Calculated properties

[GGA-PBEsol] RuW3CN3 (space group P-6m2): DOS near EF (about ±0.2 eV) = 0.507 states/eV per atom
[GGA-PBEsol] magnesium gallium hafnium oxide MgGa2HfO6 (space group R3) (remark: without LO-TO splitting): highest optical phonon frequency at Γ = 671 cm^-1
[r²SCAN] NbRh3 (space group Pm-3m), -3% biaxial strain in the (111) plane: length of lattice vector a = 3.812 Å, calculated density = 12.06 g/cm³, average distance from each atom to its closest neighbor = 2.652 Å, shortest Nb–neighbor distance in the first coordination shell = 2.652 Å, distance from Nb to its farthest first-shell neighbor = 2.738 Å, strain perpendicular to the (111) plane = 1.678 % [measured: unstrained NbRh3 (Pm-3m): a = 3.857 Å (diffraction)]
[N12-SX] Nb2CrCu (space group Fm-3m) (remark: doubtful): ⟨vF⟩ = 4.197 10⁵ m/s